First-principles data

Within PBEsol, a neutral Ga-on-Rh antisite in Sc3Rh2PdGa3 (space group P31m) (27-atom cell, from the pure elements) is found to have a defect formation enthalpy ΔHf of 0.46 eV.
Within r2SCAN, the (10-10) surface of Ba2SrS3 (space group P-3m1) (7.6 Å film) is found to have an E_vac − E_VBM of 4.93 eV.
A neutral phosphorus vacancy (V_{P}) (site 2 of 4) in In₂Ga₃P₄Sb (space group P1) (30-atom cell, from the pure elements) was studied in BEEF-vdW (remark: doubtful: it includes the strain energy of another functional's geometry), where its defect formation enthalpy ΔHf equals 2.41 eV.
The (100) surface of matlockite-type BaFCl (space group P4/nmm) (4.4 Å film) was studied in r2SCAN, where its average distance from each atom to its closest neighbor equals 2.713 Å, its vertical distance between the film's topmost and bottommost nuclei equals 2.863 Å and its shortest interatomic distance d_min equals 2.545 Å.
The (11-20) surface plane of Ba₂MgSn₆ (space group P-3m1) (10.4 Å film) was studied in r2SCAN, where its work function φ equals 3.96 eV.
Experimentally, CsPbI3 (Pnma) has a volume of 44.51 Å³/atom (295 K, diffraction). Within HSE06, gamma-caesium lead triiodide (space group Pnma) is found to have an atomic volume of 47.5 Å³ per atom.
UNI (space group P4/nmm) was studied in LDA (remark: doubtful), where its theoretical band gap equals 0.00 eV.
Zn substituting for Ga in Ni2AuGa (space group P4/mmm) (1 in 8) was studied in r2SCAN+SOC (remark: doubtful: the average over energy may be far from the value at the Fermi level itself, and can even change the other way), where its electronic DOS in a window of about ±0.4 eV centered on the Fermi energy equals 0.696 states/eV per atom.
Within r2SCAN, Cs₃RbBr₄F₄ (space group Amm2) is found to have an effective mass of electrons of 1.58 m_e.
H substituting for O (site 3 of 4) in NbVO5 (space group Pnma) (1 in 20) was studied in r2SCAN+rVV10, where its substitution energy equals 4.17 eV.
TiMo₃Al₁₂ (space group Cm) was studied in HSE06 (remark: doubtful: the average over energy may be far from the value at the Fermi level itself, and can even change the other way), where its electronic DOS in a window of about ±0.4 eV centered on the Fermi energy equals 0.278 states/eV per atom.
Ag substituting for Zn (site 1 of 2) in BeZn3O4 (space group Pmn21) (1 in 12) was studied in PBEsol, where its net magnetic moment of the simulation cell (spin only) equals 0.999 μ_B and its maximum site-projected spin moment equals 0.297 μ_B.
As measured, undoped ZnTe (F-43m) has a band gap of 2.26 eV (298 K). Within HSE06, V substituting for Zn in ZnTe (space group F-43m) (12.5% V) (remark: doubtful) is found to have a theoretical widest gap in the density of states around EF of 0.754 eV and a theoretical E_LUMO − E_HOMO of 0.754 eV.
Sr2CoVO6 (space group Fm-3m) was studied in RPA@r2SCAN (remark: doubtful: it includes the strain energy of another functional's geometry), where its enthalpy of formation equals -2.49 eV per atom.
The (100) surface plane of ScCoBN (space group P4/nmm) (9.9 Å film) was studied in PBEsol, where its work function φ equals 4.12 eV.
Zr2VMnGe2 (space group P-4m2) was studied in PBEsol+DMFT, where its theoretical band gap equals 0.00 eV.